| formula | space group | case | functional | remark | result | observed |
|---|---|---|---|---|---|---|
| hieratite (K2SiF6) | - | uniaxial [111] strain of +3% | DFT (PBEsol) | - | V/N 14.9 Å3/atom | unstrained K2SiF6 (Fm-3m): volume = 14.47 Å³/atom (diffraction) |
| SnSe2 | - | sheet, +2.4% uniaxial strain in its plane, at right angles to a shortest lattice vector | PET-OMat-S (machine-learned potential) | without LO-TO splitting | highest optical phonon frequency at Γ 246 cm^-1 | - |
| RbScCuN2 | P-4m2, #115 | applied [100]–[001] shear of +5.4% | DFT (PBE) | - | average nearest-neighbor distance ⟨dNN⟩ 2.292 Å; shortest Sc–X distance (X in the first shell) 2.104 Å; longest center-to-vertex distance in the Sc coordination polyhedron 2.107 Å | - |
| ZnAl | R-3m, #166 | +2% (0001) biaxial strain | PBE+D3 | doubtful | strain energy per atom 5.487 meV atom⁻¹ | - |
| ordered Ta0.75Nb0.25C | Pmmm, #47 | uniaxial [001] strain of -0.75% | DFT (PBE) | - | calculated band gap 0.00 eV | - |
| GaAl3P2As2 | Pm, #6 | uniaxial [001] strain of +0.8% | PBEsol+SOC | doubtful | electron band mass 0.20 m0 | - |
| Pd4Ni3 | R-3m, #166 | spin-paired calculation | DFT (PBEsol) | - | calculated band gap 0.00 eV | - |
| Fe2Pt3Ni3 | P4mm, #99 | +1% (001) biaxial strain | DFT (PBEsol) | - | strain along the (001) plane normal -1.306 % | - |